C28H28Br2N4O10Zn (P-1) by r²SCAN+rVV10 → volume 9.8 Å3/atom
Y2IrCu (P4/mmm) by r2SCAN → volume 20.2 Å3/atom
K2LiNp2S6 (C2/m) by r²SCAN+rVV10 → volume 27.0 Å3/atom
TlAg2RuF8 (P2/m) by r2SCAN → volume 15.4 Å3/atom
Tl2GeTe5 (P4/mbm) by r²SCAN+rVV10 → volume 32.3 Å3/atom
Mg8Ga3Sn3 (P-1) by r2SCAN → volume 21.4 Å3/atom
Y2Rh4In3 (Cmce) by r2SCAN → volume 19.5 Å3/atom
SrFeAuP (P4/nmm) by r2SCAN → volume 20.5 Å3/atom
La4Ni2Rh (Fdd2) by r2SCAN → volume 25.4 Å3/atom
Ca3PdAl3Ge2 (P-62m) by r2SCAN → volume 20.4 Å3/atom
C3H5N3S (P21/c) by r²SCAN+rVV10 → volume 10.8 Å3/atom [measured: volume 11.26 Å³/atom (150 K, diffraction)]
CaVF4 (C2/c) by r²SCAN+U → volume 12.7 Å3/atom
Ba2SrSbN (P4/mmm) by r²SCAN+rVV10 → volume 31.2 Å3/atom
La11Mg9Ni4 (Cmmm) by r2SCAN → volume 27.9 Å3/atom
CsCeSnSe3 (P21/m) by r²SCAN+rVV10 → volume 36.3 Å3/atom
C20H24CdCl2N4O10 (P-1) by r²SCAN+rVV10 → volume 9.5 Å3/atom